PBEsol gives L12 YPt₃ a Poisson's ratio (Hill average) of 0.306, a longitudinal speed of sound in a polycrystal of 4.330 km/s, a transverse speed of sound in a polycrystal of 2.290 km/s and an elastic Debye temperature of 297.8 K.
PET-OMAD-S (machine-learned potential) gives tetragonal PdO (No. 131) a volume of 12 Å³ per atom. Experiment gives PdO (P42/mmc) a volume of 12.23 Å³/atom (diffraction).